Crystal; Symmetry; System; observed; Functional; Remark; Result
trigonal BAl3P2As2; P3m1, #156; neutral V(As) center (next to 1 Al and 3 B), 32-atom cell; -; HSE06@PBE; -; "calculated largest spacing between adjacent energy levels near the Fermi level 0.849 eV; calculated E_gap (HOMO-LUMO) 0.849 eV; total magnetic moment per cell 1 μ_B; maximum local spin moment 0.179 μ_B"
Cd5HgS6; P3m1; Sb substituting for S (site 1 of 6), 1 in 18; -; r2SCAN; -; substitution energy E_sub 2.90 eV
hexagonal FeNi; P-6m2, #187; (11-20) slab, 5.0 Å film; -; vdW-DF-C09; -; magnetic moment 1.79 Bohr magnetons per atom
monoclinic In3Se2S; Cm, #8; two-dimensional crystal, 2 layers; -; HSE06@PBE; -; calculated bandgap 1.82 eV
alpha-quartz-type BeF2; -; S(F) center, 1 in 18; -; HSE06@PBE; -; "calculated largest spacing between adjacent energy levels near the Fermi level 4.289 eV; calculated E_gap (HOMO-LUMO) 2.613 eV; total magnetic moment per cell 1 μ_B; maximum local spin moment 0.477 μ_B"
Ge3Si; R3m; (11-20) surface, 7.9 Å film, hydrogen-capped; -; HSE06@PBE; -; calculated bandgap 1.79 eV
monoclinic ordered Al0.375In0.625N; Cm, #8; -; -; PET-OMat-S (machine-learned potential); -; mean atomic volume 13.8 Å³/atom
monoclinic Tl3AsSeS2; Cm, #8; -; -; r2SCAN; -; mean atomic volume 28.6 Å³/atom
hexagonal LuNbSe4; P-6m2, #187; under -1% of biaxial strain in the (0001) plane; -; r2SCAN+D3(BJ)-ATM; doubtful; density of states within about 0.4 eV of the Fermi energy 0.741 states/eV per atom
monoclinic Si3C5; Cm, #8; two-dimensional crystal, 2 layers; -; LDA; -; cleavage energy 0.25 J m-2
brucite H2MgO2; -; -; -; LDA; -; calculated bandgap 4.34 eV
TaMoN; P4/nmm; (100) surface, 6.2 Å film; -; PBE; -; WF 3.84 eV
calcite-type FeCO3; -; neutral V(C) center, 30-atom cell; -; r2SCAN; doubtful; "density of states within about 0.4 eV of the Fermi energy 0.230 states/eV per atom; spin polarization ratio near the Fermi energy -98.59 %"
BaAl5O9; P63/mmc; C substituting for O (site 1 of 3), 1 in 18; -; PBEsol; -; density of states within about 0.4 eV of the Fermi energy 0.312 states/eV per atom
Ga2AlPAs2; I-4m2; Si substituting for Al, 1 in 5; -; rev-vdW-DF2; -; "calculated largest spacing between adjacent energy levels near the Fermi level 1.156 eV; calculated E_gap (HOMO-LUMO) 0.000 eV"
rhombohedral InGaSbAs; R3m, #160; Sn(In) center, 1 in 7; -; r2SCAN; -; "a-axis length 4.347 angstrom; lattice parameter c 21.40 angstrom; mean distance between the dopant and its 4 nearest neighbours 2.742 angstrom; atomic volume change ΔΩ/Ω_0 0.860 %"
rocksalt NbC; -; Mo(Nb) center, 1 in 16; -; r2SCAN; -; substitution energy E_sub 1.52 eV
orthorhombic MoReS4; Pmma, #51; two-dimensional crystal, 2 layers; -; LDA; -; calculated bandgap 0.00 eV
arsenopyrite (FeAsS); -; (001) slab, 5.3 Å film; -; PBEsol; doubtful: it includes the strain energy of another functional's geometry; surface energy γ 1.15 J m-2
rhombohedral ordered Hg0.8Zn0.2Se; R3m, #160; (11-20) slab, 8.5 Å film; -; PBEsol; -; E_vac − E_VBM 5.37 eV
hexagonal NiCu; P-6m2, #187; (11-20) slab, 6.2 Å film; -; PBEsol; -; surface energy γ 2.36 J m-2
monoclinic SeS2; C2, #5; -; -; r2SCAN+D3(BJ); doubtful: it relaxed to a cell whose proportions differ from the given one's by over 8%; mean atomic volume 25.6 Å³/atom
antiferrodistortive SrTiO3; -; (100) slab, 5.5 Å film; bulk SrTiO3 (perovskite, I4/mcm): band gap 3.26 eV (single crystal, 3 K, optical absorption); PBE; -; calculated direct gap E_g,dir 3.174 eV
hexagonal WRh3; P63/mmc, #194; -; -; r2SCAN; doubtful: it includes the strain energy of another functional's geometry; formation enthalpy -0.26 eV per atom
trigonal AlGa2As3; P3m1, #156; -; -; LDA; -; calculated direct gap E_g,dir 0.591 eV
tetragonal Ni3Fe; I4/mmm, #139; -; -; PBE; -; "a-axis length 3.543 angstrom; lattice parameter c 7.083 angstrom"
LiRuIn2; Fm-3m; (110) surface, 9.1 Å film; -; PBEsol; -; "average nearest-neighbor distance ⟨d_NN⟩ 2.736 angstrom; film thickness (nucleus to nucleus) 7.013 angstrom; separation of the closest pair of atoms 2.676 angstrom"
Mg5CdO6; C2/m; (100) surface, 9.2 Å film; -; PBE; -; E_vac − E_VBM 4.43 eV
GaAl5N6; P31m; -; -; PBE; -; "a-axis length 5.442 angstrom; lattice parameter c 5.061 angstrom"
monoclinic Ir2SbAsS2; P21, #4; Te(Sb) center, 1 in 4; -; PBE; doubtful: it includes the strain energy of another functional's geometry; substitution energy E_sub 1.00 eV
monoclinic GeSnSi2O8; P2/m, #10; -; -; r2SCAN; -; formation enthalpy -2.26 eV per atom
trigonal LaLuO3; P3m1, #156; -; -; PBE; -; mean atomic volume 14.6 Å³/atom